Formula; Space group; System; Theory; Remark; Result; observed
Cd2MgTe4Zn(110) slab; I-4; -; r²SCAN+rVV10; -; "CBM depth below vacuum (semi-local functional) 3.91 eV; IE (semilocal DFT) 5.66 eV"; -
Ga4HgP4Se; R3m; -; G₀W₀@r²SCAN (with r²SCAN's spin-orbit coupling added); -; "computed direct bandgap Eg,dir (G0W0 with SOC) 1.65 eV; computed difference between the direct and fundamental band gaps (G0W0+SOC) 0.00 eV"; -
MoZn3Zr4; Cmmm; -; DFT (r2SCAN); -; "shear modulus 48 GPa; elastic modulus (E) 127 GPa"; -
Sr2As; I4/mmm; -; r²SCAN+rVV10; -; E_form -1.1 eV/atom; -
AgF6U; P42/mcm; -; DFT (r2SCAN); -; "elongation of the equilibrium morphology 1; degree of flatness of the equilibrium particle shape 1.35; weighted surface energy of the Wulff shape 0.17 J/m²; E_form (5 nm NP) -3.157 eV/atom; Wadell sphericity of the Wulff polyhedron 0.886"; -
CN6O2Rb; P-1; -; hybrid DFT (HSE06); -; computed band-gap energy 4.3 eV; -
CaLi2O2(10-11) slab; P-3m1; -; DFT (r2SCAN); about 0.3 eV less on a face of like energy; "CBM depth below vacuum (semi-local functional) -0.98 eV; IE (semilocal DFT) 4.32 eV"; -
zinc orthostannate; Pnma; -; DFT (r2SCAN); -; net magnetic moment μ 0.0 μ_B/atom; -
Al24CrO48Y7; C2; -; DFT (r2SCAN); -; mean atomic volume 11 Å^3/atom; -
Au3Ca5; I4/mcm; -; DFT (r2SCAN); -; mean atomic volume 28 Å^3/atom; volume 27.83 Å³/atom (diffraction)
Bi5Ir2O12(001) slab; C2/m; -; DFT (r2SCAN); -; surface energy σ 0.4 J/m²; -
InLa2Zn5; Amm2; -; DFT (r2SCAN); -; incompressibility 66 GPa; -
B2Gd2GeO8; Pbcn; -; DFT (r2SCAN); -; mean atomic volume 11 Å^3/atom; volume 10.67 Å³/atom (293 K, diffraction)
Ni7PdSi8; P-1; interstitial S; DFT (r2SCAN); sensitive to the k-mesh, with the framework broken; interstitial sulfur binding energy -2.72 eV; -
scandium carbodiimide(01-12) slab; R-3c; -; DFT (r2SCAN); -; surface energy σ 0.6 J/m²; -
beta-antimony tribromide(210) slab; -; -; r²SCAN+rVV10; -; surface energy σ 0.1 J/m²; -
cubic Laves phase CaPd2(111) slab; -; -; DFT (r2SCAN); -; ΔE_ads of undissociated N2 at the r²SCAN level -0.82 eV; -
PbHg15Cd16O32; C2/m; -; G0W0 with spin-orbit coupling; -; computed band-gap energy 1.6 eV; -
As3Ca2Mg2Ni; P63/mmc; -; DFT (r2SCAN); -; computed band-gap energy 0.0 eV; -
LaSiZn3(110) slab; I4mm; -; DFT (PBEsol); -; electron work function 3.7 eV; -
O48SbV16Zn15; P1; -; r²SCAN+U; -; "largest local moment 1.46 μB; μ0M 0.26 T; ferromagnetic stabilization energy relative to the lowest competing magnetic order 1 meV per magnetic atom"; -
Sc2Co5GaB2; P4/mbm; (111) surface, no spin; DFT (PBEsol); -; surface energy σ 2.8 J/m²; -
GaSb15Br48; Cm; -; HSE06+D3; -; mean atomic volume 32 Å^3/atom; -
Mn3O8Zn2; P63mc; -; DFT (r2SCAN); -; net magnetic moment μ 0.7 μ_B/atom; -
Mg2N3P; Cc; -; a hybrid's calculation of manganese's light (HSE06 ΔSCF on r²SCAN+U's structure, scaled to measurement); -; Eem(Mn²⁺) 1.742 eV; -
MAX-phase CGaMn2; -; -; DFT (r2SCAN); -; incompressibility 165 GPa; -
cobalt monoboride; Pnma; F interstitial defect (F_{i}); DFT (r2SCAN); -; "interstitial fluorine binding energy -4.10 eV; change in cell volume induced by one extra fluorine atom 16.0 Å³; F-induced change in net cell magnetic moment (one atom added) 1.69 μB"; -
rocksalt zinc oxide; -; Ga interstitial defect (Ga_{i}); a hydrogen-like model (on r²SCAN's band mass); a hydrogen-like estimate; "donor CTL below the CB minimum 0.01 eV; ionization energy of the deepest defect level, measured from the nearer band edge 0.04 eV"; -
chalcopyrite lithium gallium telluride(110) slab; -; -; band alignment (HSE06, as a correction to r²SCAN+rVV10); about 0.4 eV less on a face of like energy; band-edge overpotential for oxygen evolution χ(O₂) at pH 7 (HSE06) 0.65 eV; -
SSb; P21/c; -; r²SCAN+rVV10; -; E_form -0.2 eV/atom; -
Ba3Si2As4; C2/c; -; hybrid DFT (HSE06); -; E_form -0.9 eV/atom; -
GaO6V2; Cm; -; r²SCAN+U; -; E_form -2.2 eV/atom; -